DFT results

| formula | symmetry | case | theory | remark | result | expt. |
|---|---|---|---|---|---|---|
| L12 PdAu3 | No. 221 | uniaxial [001] strain of -3% | WC | doubtful | near-Fermi-level density of states (DOS, window half-width ≈ 0.2 eV) 0.320 states/eV per atom | - |
| K4ZnAs2 | R-3m | - | PET-MAD-S 1.6 (machine-learned potential) | - | cell volume per atom 36.2 Å^3/atom | volume = 36.67 Å³/atom (293 K, diffraction) |
| Li-Ag-Pb compound Li2AgPb | No. 216 | - | LDA | - | calculated E_gap 0.00 eV | - |
| TaW3S7Te | Cm | - | PBE+D3(BJ) | - | cell volume per atom 18.6 Å^3/atom | - |
| Zn2SeTe | No. 156 | - | PBEsol | - | cell volume per atom 25.1 Å^3/atom | - |
| Ti-Ni-Cu-Al compound TiNiCu2Al8 | No. 89 | - | SevenNet-0 (machine-learned potential) | doubtful: it relaxed to a cell whose proportions differ from the given one's by over 8%; without LO-TO splitting | maximum zone-center phonon frequency (no LO-TO splitting) 316 cm-1 | - |
| manganese diselenide | No. 205 | moments aligned ferromagnetically | HSE06 | - | magnetic moment 0.33 μB/atom | MnSe2 (P-3m1): saturation moment per atom = 1.3 μB (monolayer, film, approximate, MBE-grown on GaSe-seeded GaAs) |
| magnesium zinc cadmium oxide (Mg2Zn3CdO6) | No. 8 | uniaxial [010] strain of +1.5% | SevenNet-0+D3(BJ) (machine-learned potential) | - | E(ε) − E(0) 0.879 meV per atom; uniaxial stress (tension positive) 1.465 GPa | - |
| tantalum titanium nitride (TaTiN2) | No. 174 | - | PET-OMat-S (machine-learned potential) | without LO-TO splitting | maximum zone-center phonon frequency (no LO-TO splitting) 685 cm-1 | - |
| silver tin lead iodide (Ag2SnPbI6) | No. 83 | - | PET-OMAD-S (machine-learned potential) | without LO-TO splitting | maximum zone-center phonon frequency (no LO-TO splitting) 146 cm-1 | - |
| Cd2SeSO8 | No. 38 | - | LDA | - | electron effective mass m* 0.40 m0 | - |
| Pt2NiCuAl12 | P3m1 | at 20 GPa | PBEsol | - | cell volume per atom 13.5 Å^3/atom | - |